r2SCAN gives TiTaRu2 in P4/mmm (+1% biaxial strain in the (001) plane) an a of 3.126 Å, a lattice parameter c of 6.208 Å, a density ρ of 11.80 g/cc, an average distance from each atom to its closest neighbor of 2.690 Å, a minimum distance from Ru to its nearest neighbors of 2.679 Å and a maximum first-shell Ru–neighbour separation r_max of 3.182 Å. EAM (force field) predicts that Ni2Pd in P-6m2 has a Hill-averaged shear modulus GH of 49.88 GPa, a VRH-averaged elastic modulus E of 133.5 GPa, a C11 of 223.1 GPa, a C12 of 121.4 GPa, a C13 of 80.58 GPa and a C33 of 227.8 GPa. PBE gives CrAsP3 in C2/c, monoclinic a net magnetization of 0.00 Bohr magnetons per atom. PBEsol gives gray antimony (Sb) (+2.4% strain along the [0001] axis, no transverse cell relaxation) (remark: doubtful: the k-mesh, or the interpolation on it, may be too coarse) an electronic DOS in a window of about ±0.2 eV centered on the Fermi energy of 0.074 states/eV per atom. PBEsol predicts that the Ni-Fe compound Ni3Fe in R-3m, rhombohedral ((0001) biaxial strain, ε = +2%) has a theoretical band gap Eg of 0.00 eV. PBE predicts that Heusler AuAgZn2 has an electronic DOS in a window of about ±0.2 eV centered on the Fermi energy of 0.244 states/eV per atom, a mean carrier speed at the Fermi energy of 14.12 10⁵ m/s, a direction-averaged ωp of 8.955 eV and a product of resistivity and electron mean free path, averaged over directions of 8.696 10⁻¹⁶ Ω m². PBE+rVV10L gives the Ag-Pd-Ni-Sn compound Ag4PdNiSn2 in Pm, monoclinic (remark: doubtful: it includes the strain energy of another functional's geometry) a ΔEf of -0.08 eV atom⁻¹. PBEsol predicts that LaYGa2O6 in P4/mmm has a conduction-band effective mass of 0.53 mₑ. r2SCAN predicts that zinc-blende GaN in F-43m, cubic (+3% (001) biaxial strain, out-of-plane dimension fixed) has a theoretical lowest direct band-gap energy E_dir of 1.684 eV. When unstrained GaN (zinc blende, F-43m) is measured, the band gap is 3.28 eV (direct). PBE gives InGa2B2P5 in I-4m2, tetragonal ((001) biaxial strain, ε = +1%) a theoretical band gap Eg of 0.45 eV. r2SCAN gives 2H-GaP an average volume per atom of 20.3 Å³/atom. In experiments on GaP (F-43m), the volume is 20.24 Å³/atom (diffraction). PBE gives Ir3Te5Se in Cm, monoclinic an a of 19.91 Å, a unit cell dimension b of 4.020 Å, a lattice parameter c of 5.361 Å, a density ρ of 10.02 g/cc, an average distance from each atom to its closest neighbor of 2.620 Å and a ∠(a, c) of the conventional cell of 91.38 degrees. MACE-MPA-0 (machine-learned potential) gives B2 CoAl a Hill-averaged shear modulus GH of 116.0 GPa, a VRH-averaged elastic modulus E of 289.1 GPa, a C11 of 307.1 GPa, a C12 of 130.8 GPa, a C44 of 139.5 GPa and a ν (Hill average) of 0.246. Experiment gives it a Young's modulus of 300 GPa (B2, 250 K). SCAN gives VTaSiN in R3m (at 1.5 GPa) an average volume per atom of 12.2 Å³/atom. PBE+D3(BJ) predicts that β-GaS has a wavenumber of the lowest-lying optical phonon at the Brillouin zone centre (negative if imaginary) of 22.40 cm^-1. LAK predicts that the Ru-Ir compound RuIr in R-3m, rhombohedral ([0001], [1-100] shear strain component = +1.2%) has an electronic DOS in a window of about ±0.2 eV centered on the Fermi energy of 0.918 states/eV per atom, a mean carrier speed at the Fermi energy of 6.909 10⁵ m/s, a ΔE vs. the undeformed cell of 1.296 meV/atom and a σ_shear of 2.400 GPa.